Simulation summary

- Na2CdGe [Cmcm]: DFT-r2SCAN ΔHf -0.17 eV/atom
- Cs2Li3GaS4 [C222]: DFT-PBE atomic volume 24.4 Å3/atom
- Ti3Sb [Pm-3n]: DFT-r2SCAN mass per unit volume 6.17 g/cc, E_compound − E_competing phases -35 meV/atom, cohesive energy 4.59 eV/atom, total density of states (TDOS) at EF 0.64 per eV per atom
- SrCaFeOsO6 [P2_1]: DFT-r2SCAN (remark: the magnetic order is undecided) total magnetic moment per atom 0.00 μ_B/atom
- LiPtGe4 [I4/mcm], no spin: DFT-r2SCAN ΔHf -0.16 eV/atom
- Pb2ZrTiO6 [P4mm]: DFT-PBE atomic volume 14.4 Å3/atom
- Na4NpO5 [I4/m]: DFT-PBE maximum magnetic moment on an individual atom 0.95 μ_B, μ0M 0.00 T, magnetic energy difference ΔE = E_other − EFM (lowest-energy other order) -2 meV per magnetic atom
- Ra4TiSi3O12 [Pm]: DFT-HSE06 ΔHf -2.98 eV/atom
- NaLi2TaTe4 [P-42m]: G0W0 from r²SCAN computed Eg,dir − Eg (G0W0, no excitonic effects) 0.26 eV
- nickel(II) chloride (NiCl2) [R-3m]: DFT-PBE atomic volume 23.5 Å3/atom; vs lab value: volume 20.31 Å³/atom (diffraction)
- MnTa3O6 [Immm]: r²SCAN+U (remark: the magnetic order is undecided) total magnetic moment per atom 0.00 μ_B/atom
- dysprosium(III) hydroxide (Dy(OH)3) [P6_3/m]: DFT-HSE06 (remark: 4f levels left out) computed band gap 5.94 eV